First-principles data

| Crystal | Space group | System | Theory | Remark | Result | lab value |
|---|---|---|---|---|---|---|
| F$_6$GeK$_2$ | P$\bar{3}$m1 | +1.5% uniaxial strain parallel to [0001] | LDA | doubtful | hole effective mass (harmonic mean over directions) 4.825 mₑ | - |
| B$_4$NiY | I4/mmm | - | PBE | - | lattice constant a 7.530 Å; lattice parameter c 8.517 Å | a = 7.535, c = 8.526 Å (298 K) |
| SnZrTi2O8 | Pmm2 | - | PBEsol | - | average electron effective mass 0.94 mₑ | - |
| Mo2PS2 | R-3m | - | r2SCAN+rVV10 | - | volume per atom 17 A^3/atom | - |
| Ga$_2$SeTe | R$\bar{3}$m | -1% isotropic strain within the (11$\bar{2}$0) plane | PBE | doubtful: the k-mesh, or the interpolation on it, may be too coarse | density of electronic states g(E) within roughly 0.2 eV on either side of the Fermi level 0.392 states/eV per atom | - |
| S$_4$SnTi | - | nanosheet | r2SCAN | - | ionization potential (IP) 6.7 eV | - |
| RbLiPb2Cl6 | P4/mmm | - | MACE-MPA-0 (machine-learned potential) | - | E$_{form}$ -1.4 eV/atom | - |
| Al$_3$Au$_2$Ga$_3$Ir$_2$ | Pm | -1.6% uniaxial strain parallel to [001] | LDA | - | volume per atom 16 A^3/atom | - |
| Si$_4$Ta$_2$TiZr | Pmm2 | lattice fixed to that of ZrTiV$_2$Si$_4$ | r2SCAN | - | density of electronic states g(E) within roughly 0.2 eV on either side of the Fermi level 0.421 states/eV per atom | - |
| F$_3$Y | Pnma | +4.5% biaxial strain parallel to (001), zero out-of-plane strain | PBE | - | calculated minimum direct band gap 6.984 eV | - |
| rock-salt VO | Fm-3m | - | PET-OMAD-S (machine-learned potential) | doubtful: the cell is unstable against strain in DFT | elastic constant C$_{11}$ 435.7 GPa; elastic constant C$_{12}$ 137.1 GPa; elastic constant C$_{44}$ -52.69 GPa | - |
| In$_2$PSb | R3m | - | PET-OMAD-S (machine-learned potential) | - | volume per atom 30 A^3/atom | - |
| BaPbSn2O6 | P4/mmm | - | SCAN | doubtful: it includes the strain energy of another functional's geometry | E$_{form}$ -2.0 eV/atom | - |
| H$_4$O$_5$Zn$_3$ | P$\bar{3}$m1 | - | MACE-MPA-0+D3(BJ) (machine-learned potential) | - | bulk modulus K 67 GPa | - |
| cubic BaO$_3$Sn | - | initial structure: P4mm | rigid-ion Morse (force field) | - | Poisson's ratio ν$_H$ in the Hill approximation 0.251; longitudinal sound speed in the polycrystalline material 6.207 km/s; shear sound speed (polycrystalline) 3.581 km/s; θ$_D$^el 490.7 K | Poisson's ratio = 0.22 (cubic, ceramic), longitudinal speed of sound = 6.37 km/s (at 95% of full density, at room temperature, by ultrasonic pulse-echo, on a polycrystal), transverse speed of sound = 3333 m/s (cubic, single crystal, 298 K, flux-grown), Debye temperature = 522 K (cubic, ceramic, from elastic constants, about 95% dense, ultrasonic pulse-echo) |
| h-BN | P6$_3$/mmc | +1% isotropic strain within the (0001) plane | non-SCC DFTB+LJ (tight binding) | - | average electron effective mass 0.60 mₑ | - |
| 2H delafossite CuGaO$_2$ | - | -1% isotropic strain within the (11$\bar{2}$0) plane | LDA | - | strain energy 3.154 meV per atom; avg. in-plane stress (+ = tension) -4.525 GPa | - |
| OSn | - | nanosheet | LDA | - | electron affinity 2.7 eV | - |
| Cd$_2$Cl$_3$I$_3$Rb$_2$ | P$\bar{4}$m2 | - | PET-OMat-S (machine-learned potential) | - | volume per atom 37 A^3/atom | - |
| hcp Cd | P6$_3$/mmc | -1% isotropic strain within the (0001) plane | PBE | without LO-TO splitting | highest-frequency Γ mode without LO–TO splitting 94 cm⁻¹ | - |
| CGeSi$_2$ | R3m | +1% uniaxial deformation along [0001], cell otherwise fixed | PBEsol | - | density of electronic states g(E) within roughly 0.2 eV on either side of the Fermi level 0.228 states/eV per atom | - |
| In2GaAlS6 | R3 | R3 order with 12% unlike pairs | revPBE+D3(BJ) | doubtful: it includes the strain energy of another functional's geometry | E − E(R3 order, 75% unlike pairs) 1.352 meV per atom | - |
| Hf$_3$Si$_4$Zr | Pm | -2.4% isotropic strain within the (001) plane | PBE | - | density of electronic states g(E) within roughly 0.2 eV on either side of the Fermi level 0.243 states/eV per atom; strain energy 18.14 meV per atom; avg. in-plane stress (+ = tension) -7.065 GPa | - |
| cubic O$_2$Pr | - | at 12 gigapascals | r2SCAN | - | volume per atom 12 A^3/atom | O2Pr (Fm-3m) at ambient pressure: volume = 13.08 Å³/atom (diffraction) |